Simulation summary

| compound | symmetry | case | functional | remark | calculated band gap [eV] | experiment |
|---|---|---|---|---|---|---|
| Pb3Ge3WO12 | R3, no. 146 | - | PBE0@PBE | - | 5.63 | - |
| SnZr2SrBa2O9 | P3m1, no. 156 | (0001) in-plane biaxial strain of +1% | DFT (PBE) | - | 3.77 | - |
| MgAs2O6 | Cmmm | - | DFT-LDA | - | 0.17 | - |
| Pd4Sr2As2SbP | P4mm, no. 99 | (100) in-plane biaxial strain of +1.6% | DFT (PBE) | - | 0.00 | - |
| AlB2P2As | Imm2, no. 44 | - | HSE06@PBE | - | 0.96 | - |
| Nb4VC5 | R-3m | at 6 GPa | DFT (PBEsol) | - | 0.00 | - |
| SnHf3O8 | Cmmm, no. 65 | - | DFT (PBEsol) | - | 2.09 | - |
| MoWSe2Te2 | P-6m2, no. 187 | - | DFT (PBEsol) | - | 0.58 | - |
| ZnMg5O6 | P2/m, no. 10 | [001], [100] shear strain component = +2.25% | HSE06 hybrid DFT | - | 5.19 | - |
| PbSiP2 | R3m, no. 160 | at 3 GPa | DFT-LDA | - | 0.00 | - |
| TaO2F | P4/mmm, no. 123 | -0.75% uniaxial deformation along [110] | RPBE | - | 1.63 | unstrained TaO2F (perovskite-type with empty A site, Pm-3m): band gap 4.1 eV (powder, diffuse reflectance) |
| Fe3RuSi4 | R3, no. 146 | - | GW (G0W0@PBE) | doubtful: the step to a band edge, which was taken from another method's bands, may not hold here | 0.16 | - |
| TaAlLi4O6 | Amm2, no. 38 | - | PBE0@PBE | - | 5.82 | - |
| PtTiSi | F-43m, no. 216 | - | GW (G0W0@PBEsol) | - | 1.31 | - |
| SiPS3 | - | atomically thin sheet | HSE06@PBE | - | 2.17 | - |
| TlGeI3 | R3m, no. 160 | - | GW (G0W0@PBE) | - | 1.45 | - |
| Ga3P2As | P-3m1, no. 164 | lattice parameters set to In3P2As values | DFT (PBEsol) | - | 0.00 | - |
| ZnSe | P6_3/mmc, no. 194 | - | r2SCAN meta-GGA | - | 0.00 | ZnSe (F-43m): band gap 2.69 eV |
| Pb2TiNbO6 | P4/mmm | -1.5% biaxial strain in the (001) plane | DFT (PBE) | - | 0.00 | - |
| MoTaSe4 | P-6m2, no. 187 | uniaxially strained by +3% along [11-20], zero transverse strain | PBE+D3(BJ) | - | 0.00 | - |
| SnTiHfSiO8 | I-4m2, no. 119 | at 16 GPa | HSE06 hybrid DFT | - | 4.61 | - |
| SnSi2C3 | Cmc21 | - | PBE0@PBE | - | 4.05 | - |
| Zn2SSe | P3m1, no. 156 | P3m1 chemical order, 12% hetero-pairs | HSE06@PBE | - | 2.48 | - |
| RhNb | Pmma, no. 51 | +2% uniaxial deformation along [010] | r2SCAN meta-GGA | - | 0.00 | unstrained RhNb (B19, Pmma): band gap 0 eV (a metal, no gap) |